{"formula": "tetragonal PtRh2Fe(100) surface", "sg": "I-4m2", "case": "7.6 Å slab", "xc": "r2SCAN", "work function Φ [eV]": 4.86}
{"formula": "PdYBC", "case": "(100) film, film thickness ~9 Å, plane indexed on the ordered lattice, Cu replacing the outermost Pd atoms", "xc": "AM05", "work function Φ [eV]": 3.09}
{"formula": "rhombohedral PtBa2(11-20) surface", "sg": "R-3m", "case": "9.0 Å slab", "xc": "TM", "work function Φ [eV]": 2.36}
{"formula": "tetragonal Ni2SrSb2(100) surface", "sg": "P4/nmm", "case": "4.5 Å slab", "xc": "HSE06", "work function Φ [eV]": 3.88}
{"formula": "tetragonal In2Ir3V(101) surface", "sg": "P4/mmm", "case": "5.6 Å slab", "xc": "r2SCAN", "work function Φ [eV]": 4.35}
{"formula": "Rh2NbCa", "case": "(110) film, roughly 9 angstroms thick, using the ordered phase's crystallographic axes", "xc": "HISS", "work function Φ [eV]": 3.71}
{"formula": "Pd4Au5", "sg": "I4/mmm", "case": "(100) surface, 4.3 Å film", "xc": "HSE03", "work function Φ [eV]": 4.84}
{"formula": "Ca2Pt2Ge", "sg": "Fdd2", "case": "(100) surface, 9.7 Å film", "xc": "r2SCAN", "work function Φ [eV]": 3.51}
{"formula": "tetragonal TaHfSi(001) surface", "sg": "I4/mmm", "case": "7.2 Å slab", "xc": "HSE06", "work function Φ [eV]": 3.24}
{"formula": "tetragonal AuRhNb(110) surface", "sg": "I4mm", "case": "9.5 Å slab", "xc": "r2SCAN+SOC", "work function Φ [eV]": 4.84}
{"formula": "monoclinic PdSc3Ge3(001) surface", "sg": "C2/m", "case": "12.3 Å slab", "xc": "HSE06", "work function Φ [eV]": 3.59}
{"formula": "trigonal AlCoRhRu(11-20) surface", "sg": "P3m1", "case": "8.2 Å slab", "xc": "LDA", "work function Φ [eV]": 4.67}
{"formula": "tetragonal CoRuSc4(100) surface", "sg": "I422", "case": "15.6 Å slab", "xc": "PBEsol", "work function Φ [eV]": 2.56}
{"formula": "tetragonal Al5CoIr4(110) surface", "sg": "P4/mmm", "case": "8.4 Å slab", "xc": "r2SCAN", "remark": "doubtful", "work function Φ [eV]": 5.10}
{"formula": "neodymium monotelluride", "case": "(001) film, about 10 Å thick, with yttrium in place of the outermost neodymium", "xc": "PBEsol", "work function Φ [eV]": 3.08}
{"formula": "Ca3Ir2B", "sg": "C2/c", "case": "(110) surface, 12.2 Å film", "xc": "r2SCAN+SOC", "work function Φ [eV]": 2.93}
{"formula": "2H-tantalum(IV) sulfide", "case": "sheet, 3L", "xc": "rev-vdW-DF2", "work function Φ [eV]": 6.15, "expt.": "TaS2 (P63/mmc): work function 5.6 eV"}
{"formula": "Ba2Pt6GeAs", "sg": "R-3m", "case": "(11-20) surface, 10.0 Å film", "xc": "HISS", "work function Φ [eV]": 4.28}
{"formula": "orthorhombic AlInAsSb(100) surface", "sg": "Pmmn", "case": "7.5 Å slab", "xc": "HISS", "remark": "doubtful", "work function Φ [eV]": 4.33}
{"formula": "Rh2AgGa2", "sg": "P4/mbm", "case": "(100) surface, 10.6 Å film", "xc": "r2SCAN", "work function Φ [eV]": 4.50}
{"formula": "cubic SnFeNbLi(110) surface", "sg": "F-43m", "case": "4.3 Å slab", "xc": "r2SCAN+rVV10", "work function Φ [eV]": 3.56}
{"formula": "orthorhombic FeLa3C3(001) surface", "sg": "Cmcm", "case": "5.4 Å slab", "xc": "HSE06", "remark": "doubtful", "work function Φ [eV]": 2.34}
{"formula": "monoclinic Sn4AuNi(001) surface", "sg": "P2_1/c", "case": "9.9 Å slab", "xc": "r2SCAN", "work function Φ [eV]": 4.40}
{"formula": "cubic GaIrFeHf(110) surface", "sg": "F-43m", "case": "4.3 Å slab", "xc": "HSE03", "remark": "doubtful: this k-mesh is coarse for a metal", "work function Φ [eV]": 4.07}
{"formula": "monoclinic NiTa2Ge(010) surface", "sg": "P2_1/m", "case": "3.6 Å slab", "xc": "PBEsol", "work function Φ [eV]": 4.28}
{"formula": "monoclinic AsP3", "sg": "Pm", "case": "sheet, 4L", "xc": "SCAN+rVV10", "remark": "doubtful", "work function Φ [eV]": 4.25}
{"formula": "In2Pd4Ca", "case": "(100) film, film thickness ~8 Å, plane indexed on the ordered lattice, Pb replacing the outermost In atoms", "xc": "HSE06", "work function Φ [eV]": 4.16}
{"formula": "trigonal Zr3Hf2N4(10-11) surface", "sg": "P-3m1", "case": "8.2 Å slab", "xc": "PBEsol", "work function Φ [eV]": 3.49}
{"formula": "Hf3TiIn", "sg": "Cmcm", "case": "(001) surface, 8.7 Å film", "xc": "r2SCAN+SOC", "work function Φ [eV]": 4.00}
{"formula": "monoclinic In2ZnAg4(001) surface", "sg": "C2/m", "case": "14.6 Å slab", "xc": "r2SCAN", "work function Φ [eV]": 3.98}
{"formula": "orthorhombic Ag4ScY(100) surface", "sg": "Cmmm", "case": "7.6 Å slab", "xc": "r2SCAN", "work function Φ [eV]": 3.77}
{"formula": "orthorhombic VTaB3(001) surface", "sg": "Cmcm", "case": "4.6 Å slab", "xc": "HSE06", "work function Φ [eV]": 4.81}